First-principles data

Compound  Symmetry  Case  Method  Remark  Result  observed
VZrHf<sub>2</sub>O<sub>8</sub>  P-42m, #111  -  DFT (PBEsol)  -  net magnetic moment 0.08 μB per atom  -
GaV<sub>3</sub>C  Cmcm, #63  at 3 GPa  rSCAN  -  density of states within about 0.2 eV of the Fermi level 0.565 states/eV per atom  -
thallium fluoride  Cmcm, #63  -  M05-2X  -  calculated smallest direct gap 5.072 eV  -
ZnTiLa<sub>2</sub>As<sub>2</sub>O<sub>2</sub>  P-4m2, #115  -  vdW-DF-cx  -  density of states within about 0.2 eV of the Fermi level 0.532 states/eV per atom  -
FeLiS<sub>2</sub>  I-42d, #122  -  hybrid DFT (HSE06)  -  net magnetic moment 0.00 μB per atom  -
Ga<sub>4</sub>Fe<sub>3</sub>Ru  P4/mmm, #123  -  vdW-DF2  -  volume 13.6 Å³ per atom  -
Mn5FePt2Ni8  P-1  -2% biaxial strain in the (001) plane  DFT (PBEsol)  -  density of states within about 0.4 eV of the Fermi level 1.300 states/eV per atom; spin polarisation near the Fermi level 18.09 %; largest spin moment on one atom 2.660 μB; mean in-plane stress, positive in tension -5.046 GPa  -
SnSb3  R-3m  +2% uniaxial strain along [11-20]  DFT (PBEsol)  -  volume 28.9 Å³ per atom  -
HgAg<sub>2</sub>SiSeTe<sub>3</sub>  Cm, #8  Cm order with 50% unlike pairs  MACE-MPA-0 (machine-learned potential)  doubtful: it relaxed to a cell whose proportions differ from the given one's by over 8%  formation energy -0.10 eV per atom  -
InAu<sub>6</sub>Sr<sub>2</sub>  Fm-3m, #225  -  DFT (r2SCAN)  -  volume 23.9 Å³ per atom  -
zinc telluride  -  -  PBEsol+D3(BJ)  -  volume 26.8 Å³ per atom  volume 28.08 Å³/atom (diffraction)
Ga<sub>8</sub>LaSr  C2/m, #12  +0.5% biaxial strain in the (001) plane  DFT (r2SCAN)  -  longest distance from Ga to its first shell of neighbours 2.625 Å  -
Ti3NbFe2  P4/mmm  -  DFT (PBEsol)  -  calculated band gap 0.00 eV  -
Zn<sub>2</sub>GdSiGe  P4/mmm, #123  -  DFT (PBEsol)  -  density of states within about 0.4 eV of the Fermi level 0.600 states/eV per atom; spin polarisation near the Fermi level -47.22 %; largest spin moment on one atom 6.744 μB  -
Cu<sub>6</sub>TaTi<sub>2</sub>  P6/mmm, #191  -  PET-MAD-S 1.6 (machine-learned potential)  without LO-TO splitting  highest zone-center phonon frequency 275 cm⁻¹  -
WTa<sub>3</sub>  Immm, #71  -  PET-MAD-S 1.6 (machine-learned potential)  -  volume 17.5 Å³ per atom  -
MnLaGe  Pmmn, #59  spins up-up-down-down  hybrid DFT (HSE06)  doubtful: it includes the strain energy of another functional's geometry  energy relative to the parallel start -124.4 meV per Mn atom  -
magnesium pyrovanadate  P-1, #2  +1% uniaxial strain along [010], other dimensions held  DFT (PBEsol)  doubtful  hole mass (harmonic mean over directions) 2.517 m_e  -
infinite-layer CuSrO<sub>2</sub>  P4/mmm, #123  -3.6% biaxial strain in the (100) plane  DFT (r2SCAN)  -  density of states within about 0.2 eV of the Fermi level 0.175 states/eV per atom; mean Fermi velocity 6.827 10⁵ m/s; energy relative to the unstrained cell 26.11 meV/atom; mean in-plane stress, positive in tension -9.520 GPa  -
HfSeTe  P2<sub>1</sub>/m, #11  -  rev-vdW-DF2  -  volume 27.9 Å³ per atom  -
VTaMoMn  P42/mmc  -  PBEsol+DMFT  -  largest lasting moment of a d shell in the paramagnet 0.299 μB; largest instantaneous moment of a d shell 2.014 μB; mass enhancement of the quasiparticles 1.267  -
Sn<sub>4</sub>Se<sub>3</sub>Te  Pm, #6  -  DFT-LDA  -  mean electron effective mass 0.20 electron masses  -
HfTi2PdNi3P4  Pm  on the lattice of HfTi2PdNi3As4  rev-vdW-DF2  -  density of states within about 0.4 eV of the Fermi level 0.441 states/eV per atom  -
ZrSc<sub>4</sub>Se  C2/c, #15  -  MS1  doubtful: it includes the strain energy of another functional's geometry  formation energy -0.43 eV per atom  -
CTe2  P42/mnm  -  GW (G₀W₀@r2SCAN)  -  calculated smallest direct gap 2.739 eV  -
Pb<sub>2</sub>Sn<sub>2</sub>SSe<sub>3</sub>  P3m1, #156  at 3 GPa  DFT-LDA  -  hole mass (harmonic mean over directions) 0.165 m_e  -
rhenium trioxide  P6/mmm, #191  on the lattice of WO3  DFT (PBEsol)  -  lowest optical phonon at the zone centre (negative if imaginary) 68.94 cm⁻¹  -
Y<sub>4</sub>SiO<sub>8</sub>  C2/m, #12  at 6 GPa  DFT (PBEsol)  -  mean electron effective mass 0.59 electron masses  -
Ni<sub>5</sub>Ti  Cmmm, #65  +0.75% biaxial strain in the (001) plane  SevenNet-l3i5 (machine-learned potential)  -  energy relative to the unstrained cell 0.713 meV/atom; mean in-plane stress, positive in tension 1.312 GPa  -
Tl<sub>2</sub>AsBi  I-42d, #122  -  DFT (r2SCAN)  -  density of states within about 0.2 eV of the Fermi level 0.131 states/eV per atom  -
AlNa<sub>2</sub>H<sub>5</sub>  P4/mmm, #123  +2.4% biaxial strain in the (110) plane  SevenNet-0 (machine-learned potential)  -  energy relative to the unstrained cell 1.852 meV/atom; mean in-plane stress, positive in tension 1.045 GPa  -
PbZnCdMgS<sub>4</sub>  I-4, #82  -  DFT (PBEsol)  -  mean electron effective mass 0.54 electron masses  -